Calculated properties

r2SCAN+U predicts that CaLaMnSbO6 in Pc, no. 7 has a mean atomic volume of 12.9 Å³/atom.
r2SCAN gives tetragonal Pt3Al in P4/mbm, no. 127 a mean atomic volume of 14.8 Å³/atom.
r2SCAN predicts that cubic AlP has a mean atomic volume of 20.6 Å³/atom.
r2SCAN gives Ti4BN3 in Cmcm, no. 63 a mean atomic volume of 9.8 Å³/atom.
rev-vdW-DF2 predicts that MgCN2 in R-3m has a mean atomic volume of 11.0 Å³/atom.
HSE06 predicts that α-Zn2V2O7 in C2/c has a mean atomic volume of 13.4 Å³/atom. In experiments on Zn2V2O7 (C2/m), the volume is 12.71 Å³/atom (diffraction).
r2SCAN gives Zr2Zn2Al in I4/mmm a mean atomic volume of 17.7 Å³/atom.
r2SCAN predicts that YGe2 in Cmmm, no. 65 has a mean atomic volume of 21.4 Å³/atom.
r2SCAN gives CaLaAlO4 in I4mm, no. 107 a mean atomic volume of 12.1 Å³/atom.
optB86b-vdW predicts that PbSe2 in P63mc has a mean atomic volume of 26.6 Å³/atom.
r2SCAN predicts that Y6Al2N in Fm-3m, no. 225 has a mean atomic volume of 24.6 Å³/atom.
r2SCAN+rVV10 predicts that Pd7Au5 in C2/m has a mean atomic volume of 15.8 Å³/atom.